Task: estimate the DFT-LDA result for rhombohedral InBi2Se4 [R-3m].
Answer: volume 26 Å3/atom

Task: estimate the HSE06+D3 result for orthorhombic C3H20N4Se10 [Fmm2].
Answer: calculated minimum direct energy gap 1.971 eV

Q: What does DFT (PBEsol) give for tetragonal Pr2ZnSi [P4/mmm] (remark: doubtful)?
A: The N(E) within ~0.2 eV of E_F is 3.796 states/eV per atom.

Task: estimate the PBEsol+DMFT result for VSiSe [P4/nmm] (on the lattice of NbSiSe).
Answer: largest long-lived d-shell local moment in the paramagnetic state 0.289 μB, largest unscreened (instantaneous) d-shell local moment 1.866 μB and quasiparticle mass enhancement 1.324

Q: What does r2SCAN meta-GGA give for BaCuZn2 [Cmcm] (+2% biaxial strain in the (100) plane)?
A: The calculated VBM–CBM gap is 0.0 eV.

Q: What does BEEF-vdW give for triclinic Fe4Co6NiPd5 [P-1]?
A: The net spin moment is 1.4 Bohr magnetons per atom.

Task: estimate the rev-vdW-DF2 result for monoclinic ordered TiSe2.5S0.5 [Pm].
Answer: formation energy -0.9 eV per atom

Task: estimate the r2SCAN+rVV10 result for rhombohedral TiNi [R-3m].
Answer: volume 14 Å3/atom
Experiment gives TiNi (P21/m) a volume of 13.69 Å³/atom (diffraction).